DFT results

Compound & Symmetry & System & Method & Computed smallest direct gap [eV] & measured \\
\hline
hexagonal MoSeTe & P$\bar{6}$m2 & ε$_{biax}$ = -3% in the (0001) plane & rVV10 & 0.780 & - \\
h-magnesium oxide & P6$_3$/mmc & at a pressure of 16 GPa & GW (G0W0@PBE) & 6.435 & MgO (Fm-3m) at ambient pressure: band gap 7.8 eV \\
orthorhombic Hf$_2$O$_8$SiZr & Amm2 & at the lattice parameters of Hf$_2$ZrTiO$_8$ & PBE & 3.473 & - \\
tetragonal AsGa$_2$InP$_2$ & I$\bar{4}$m2 & - & HSE06@PBE & 1.561 & - \\
monoclinic ordered W$_{0.5}$Mo$_{0.5}$SSe & Pm & - & HSE06@PBE & 1.913 & W0.5Mo0.5SSe (alloy, P63/mmc): optical gap 1.74 eV (nanostructure, UV-Vis absorbance) \\
monoclinic As$_2$Ga$_3$P & Cm & +2% [010] uniaxial strain & HSE06@PBE & 1.181 & - \\
trigonal S (sulfur) & P3$_1$21 & - & PBE+D3 & 2.256 & - \\
monoclinic ordered Sn$_{0.25}$Si$_{0.75}$O$_2$ & C2/m & - & WC & 3.390 & - \\